Ca4S3Se (space group No. 123) by HISS -> theoretical direct band gap 3.711 eV
CdMgSSe (space group No. 25), -0.8% biaxial strain in the (010) plane by DD-RSH-CAM -> theoretical direct band gap 3.098 eV
orthorhombic Sb2Se3 (space group Pnma) by PBE0 (remark: doubtful: the k-mesh, or the interpolation on it, may be too coarse) -> theoretical direct band gap 1.944 eV [expt.: smallest direct gap 1.17 eV (orthorhombic, 298 K)]
C3GeSi5Sn3 (space group No. 8), -3% biaxial strain in the (001) plane by HISS+SOC -> theoretical direct band gap 0.690 eV, E(ε) − E(0) 30.32 meV per atom, mean in-plane stress σ∥ (positive = tensile) -9.476 GPa
MgF2 (magnesium fluoride) (space group No. 227) by HISS -> theoretical direct band gap 9.644 eV [expt.: MgF2 (P42/mnm): optical gap 11.8 eV (single crystal, approximate one-photon absorption edge)]
Sn3GeO8 (space group P-4m2), at 10 GPa by DD-r2SCANH -> theoretical direct band gap 5.475 eV
CdF6Si (space group No. 148), on the lattice of HgSiF6 by DFT (r2SCAN) -> theoretical direct band gap 6.173 eV
Al2PSb (space group No. 160), -3% biaxial strain in the (10-10) plane by MS1 -> theoretical direct band gap 0.778 eV
Ca2Mg2AsS2Cl (space group Imm2), on the lattice of Ca2Mg2AsSe2Cl by DFT-PBEsol -> theoretical direct band gap 1.737 eV
Ga3Ge2O14SbSr3 (space group No. 150) by hybrid DFT (HSE06) -> theoretical direct band gap 5.179 eV
Cl6PdSr (space group No. 166) by SOGGA11-X -> theoretical direct band gap 3.853 eV
Al2BP3 (space group No. 119) by HSE12 -> theoretical direct band gap 2.146 eV
B1 lead sulphide, -2% biaxial strain in the (111) plane by r2SCAN0 -> theoretical direct band gap 1.504 eV, E(ε) − E(0) 6.725 meV per atom, mean in-plane stress σ∥ (positive = tensile) -2.520 GPa [expt.: unstrained PbS (rocksalt, Fm-3m): smallest direct gap 0.41 eV (300 K)]
rhombohedral BiFeO3 (space group R3c), -1% biaxial strain in the (0001) plane by PBEsol0 -> theoretical direct band gap 4.357 eV, maximum spin magnetic moment on a single atom 4.033 Bohr magnetons, E(ε) − E(0) 2.681 meV per atom, mean in-plane stress σ∥ (positive = tensile) -3.565 GPa [expt.: unstrained BiFeO3 (R3c): ordered moment 3.75 μB (for Fe)]
HfSiO4 (space group P4/nbm) by DD-PBE0 -> theoretical direct band gap 6.496 eV
3R-copper(I) aluminate, -2% biaxial strain in the (11-20) plane by DD-RSH-CAM -> theoretical direct band gap 5.079 eV
Ga5InN6 (space group P3m1) by DSH+SOC -> theoretical direct band gap 2.140 eV
baddeleyite-type hafnium dioxide, -3.6% uniaxial strain along [100] by DFT (LDA) -> theoretical direct band gap 4.102 eV [expt.: unstrained HfO2 (monoclinic, P21/c): smallest direct gap 5.61 eV (powder, 300 K, diffuse reflectance)]
AlGa2InP4 (space group No. 115), +1% biaxial strain in the (001) plane, other dimensions held by revM06 -> theoretical direct band gap 3.398 eV
Na2SeO4 (sodium selenate) (space group No. 121) by hybrid DFT (HSE06) -> theoretical direct band gap 6.034 eV
cubic mercuric telluride (space group No. 216), +2% uniaxial strain along [111] by MN15 -> theoretical direct band gap 0.917 eV [expt.: unstrained HgTe (zincblende, F-43m): band gap 0.0 eV (298 K, zero-gap, direct)]
B3P2Sb (space group No. 156), +0.75% biaxial strain in the (0001) plane by AM05 -> theoretical direct band gap 1.488 eV
CdGaSbTe (space group No. 160), on the lattice of HgGaSbTe by GW (G0W0@HSE06) -> theoretical direct band gap 0.897 eV
HfZrO4 (space group I-4m2), +0.75% biaxial strain in the (001) plane by hybrid DFT (HSE06) -> theoretical direct band gap 5.876 eV